Computed values

formula, symmetry, method, longitudinal wave velocity of the polycrystalline aggregate [km/s], v_t (polycrystal) [km/s], Debye temperature from elastic constants [K], experiment
Li2BeSi, F-43m, PET-OMat-S (machine-learned potential), 8.690, 5.415, 779.0, -
cubic LiHfRhPb, "F-43m, cubic", PET-OMAD-S+D3(BJ) (machine-learned potential), 4.112, 2.107, 277.6, -
tetragonal BeZnS2, "P-4m2, tetragonal", SG4, 6.540, 3.612, 470.6, -
rhombohedral CoAl, "R-3m, rhombohedral", PET-OMAD-S (machine-learned potential), 7.237, 4.244, 625.3, "CoAl (Pm-3m): Debye temperature 630 K (calorimetric, adiabatic low-temperature calorimetry)"
monoclinic AlGa2BSb3As, "Pm, monoclinic", SevenNet-l3i5 (machine-learned potential), 3.914, 2.012, 229.3, -
cubic Sc5AuS8, "F-43m, cubic", PET-OMAD-S+D3(BJ) (machine-learned potential), 4.764, 1.234, 153.2, -
rhombohedral Mg2SnGeO6, "R3, rhombohedral", r²SCAN, 7.518, 4.245, 642.8, -
Ba2Zn4Al2SiGe, Amm2, PBEsol, 4.516, 2.668, 319.1, -